1. high-temperature V3O5 in C2/c: r2SCAN+U volume 10.0 A^3/atom; vs measured: volume 10.17 Å³/atom (diffraction)
2. GdBO3 in Pnma: r²SCAN volume 11.1 A^3/atom; vs measured: GdBO3 (P63/mmc): volume 12.60 Å³/atom (diffraction)
3. hexagonal GdCl2 in P6_3/mmc: r2SCAN+rVV10 volume 26.0 A^3/atom
4. monoclinic ScTi2Cl6 in C2: r2SCAN+U+rVV10 volume 22.5 A^3/atom
5. monoclinic CaMgO2 in P2_1/m, non-spin-polarized: r2SCAN+U volume 11.5 A^3/atom
6. ZrFeCo4 in F-43m: r²SCAN volume 12.7 A^3/atom
7. hexagonal CaTh2Ni2 in P6_3/mmc: r2SCAN+rVV10 volume 27.9 A^3/atom
8. orthorhombic LuNiGaGe in Cmcm, non-spin-polarized: r²SCAN volume 17.0 A^3/atom
9. monoclinic Sc2Zr2O7 in Cm: r²SCAN volume 11.7 A^3/atom
10. CsH2PO4 in P21: PBE volume 15.7 A^3/atom; vs measured: volume 14.64 Å³/atom (diffraction)
11. monoclinic Rb2Gd4Cu4S9 in C2/m: r²SCAN volume 22.2 A^3/atom; vs measured: volume 22.10 Å³/atom (diffraction)
12. monoclinic LiCuFeF6 in Pc: r2SCAN+U volume 10.9 A^3/atom